Calculated properties

* Au2Bi (Fd-3m), neutral Au vacancy, 24-atom cell: GGA-PBE avg. 1NN radial relaxation around the defect (+ outward, − inward) -0.109 Å, max. displacement of host atoms 0.119 Å
* monoclinic SSe3W2 (P2/m): GLLB-SC (remark: doubtful) electron effective mass m* 0.47 mₑ
* hexagonal BMgO3Rb (P6_3/mmc), Ge substituting for B, 1 in 6: PBEsol+D3(BJ) net magnetic moment of the simulation cell (spin only) 1 μB, largest local spin magnetic moment μ_spin 0.193 μB
* cubic PdTe2 (Pa-3): GGA-PBEsol atomic volume 23.7 Å3/atom [experimental value: PdTe2 (P-3m1): volume 23.90 Å³/atom (113 K, diffraction)]
* alpha-Ti: MEAM (force field) atomic volume 17.4 Å3/atom [experimental value: volume 17.66 Å³/atom (diffraction)]
* Mg2Cd3ZnTe6 (C222), Sb substituting for Te (next to 2 Cd, 1 Mg and 1 Zn), 8.33% Sb: HSE (remark: doubtful) net magnetic moment of the simulation cell (spin only) 1 μB
* rhombohedral AgAl4Co (R-3m), Ga substituting for Co, 1 in 4: r²SCAN (remark: doubtful) energy of substitution 0.41 eV
* Na3Cl2I (P-3m1), Te substituting for I, 1 in 4: GGA-PBE (remark: doubtful: the moment doesn't fit the electron count, so bands are partly filled on this k-mesh) net magnetic moment of the simulation cell (spin only) 0.778 μB, largest local spin magnetic moment μ_spin 0.248 μB